formula; symmetry; method; bulk modulus [GPa]; observed
PtTe; R-3m; r2SCAN+D4; 65; -
scheelite-type calcium selenate; -; r²SCAN; 88; -
ZrFe6Ge4; R-3m; r²SCAN; 148; -
Hf4Fe4Ge7; I4/mmm; r²SCAN; 140; -
Al7Ag4Ca3; C2/m; r²SCAN; 70; -
Al2CoZr6; P-62m; r²SCAN; 109; -
SrCl2F8; I422; r2SCAN+rVV10; 32; -
WFe2O6; P42/mnm; r2SCAN+U; 213; -
Ti5Co; Cmcm; r²SCAN; 131; -
tetraphosphorus nonasulfide (P4S9); P21/c; r2SCAN+rVV10; 10; -
Zn4AuRh3; Pmmm; r²SCAN; 181; -
AlPt6Ti; Fm-3m; r²SCAN; 254; -
TiHf2O6; Pbcn; r²SCAN; 170; -
NaGeSbO5; C2/c; r²SCAN; 104; -
SnIn2MgN4; I-42m; r²SCAN; 136; -
CaMgS2; R-3m; r²SCAN; 70; -
BaKP3O9; P-1; r2SCAN+rVV10; 47; -
MgCoNi; Amm2; r²SCAN; 127; -
CrVW2O8; C2/m; r2SCAN+U; 243; -
MoSi2-type ZnTi2; I4/mmm; r²SCAN; 122; -
GdBaSb; I4/mmm; r²SCAN; 37; -
MgCuP2O7; P-1; r2SCAN+U; 124; -
NaAlS2; I-42d; r²SCAN; 39; -
TaVNi; Amm2; r²SCAN; 223; -
spinel cadmium chromium selenide; Fd-3m; r²SCAN; 73; bulk modulus = 81 GPa (powder, 300 K, synchrotron XRD in helium)
Cr4AlGeC2; P-6m2; r²SCAN; 164; -
SnTe5; P2/m; r2SCAN+rVV10; 39; -
InCd2CuSe4; I-42m; r2SCAN+rVV10; 59; -
ScVMo; Imma; r²SCAN; 121; -
SnTi2O6; P-31m; r2SCAN+U; 221; -
BeSr2N2; I4/mmm; r²SCAN; 77; -
Zn4Ni3Li2; P-3m1; PBEsol; 115; -